Computed values

[r2SCAN+rVV10] willemite-II Si3N4 (I-43d), neutral Li interstitial, 28-atom cell, from the pure elements (remark: doubtful: it includes the strain energy of another functional's geometry): defect formation energy = 4.65 eV
[PBE] TaNbAsP (Imm2), (010) surface, 6.9 Å film: mean distance to the closest neighbouring atom = 2.520 Å, film thickness t from the outermost nuclear positions = 5.634 Å, minimum interatomic distance = 2.486 Å
[PBEsol] TiIrSi2 (Pmc21, No. 26), (110) surface, 8.9 Å thick layer: mean distance to the closest neighbouring atom = 2.396 Å, film thickness t from the outermost nuclear positions = 7.404 Å, minimum interatomic distance = 2.339 Å
[PBE] CuBS2 (I-42d, tetragonal), neutral B antisite on the Cu site, 32-atom cell (remark: doubtful): calculated largest gap near EF = 0.847 eV; vs experiment: CuBS2 (I-42d): optical gap = 3.61 eV (at an unstated temperature, by diffuse reflectance, on a powder)
[PBEsol] Zn4SnSiO8 (I-4, No. 82), Li atom occupying a Zn lattice site (LiZn), on 1 of 8 sublattice sites: net μ_spin per cell = 1 μ_B, max. atomic spin moment ms = 0.090 μ_B
[rigid-ion Morse (force field)] ZrO2 (Pca21, No. 29), (100) surface, 10.6 Å thick layer (remark: doubtful: the cells may differ in a second way, such as a distortion that only some of them made, so their differences needn't come from the stated change): surface energy γ = 2.06 J/m2; vs experiment: ZrO2 (monoclinic, P21/c): mean surface energy = 3.4 J/m² (surface enthalpy, anhydrous surface, averaged over facets, calorimetry on nanoparticles)
[PBE+D3(BJ)] TaMoS2Te2 (P-6m2), Nb substituting for Ta, 1 in 4: a-axis length = 3.284 Å, unit-cell edge length c = 13.26 Å, ⟨dNN⟩ (dopant site, 6-fold coordination) = 2.800 Å, change in cell volume per atom = 0.165 %
[PBE] MgHgZnTe3 (Imm2), Cl substituting for Te (next to 2 Hg and 2 Zn), 16.7% Cl: calculated largest gap near EF = 0.467 eV, calculated gap between the highest occupied and lowest unoccupied levels = 0.000 eV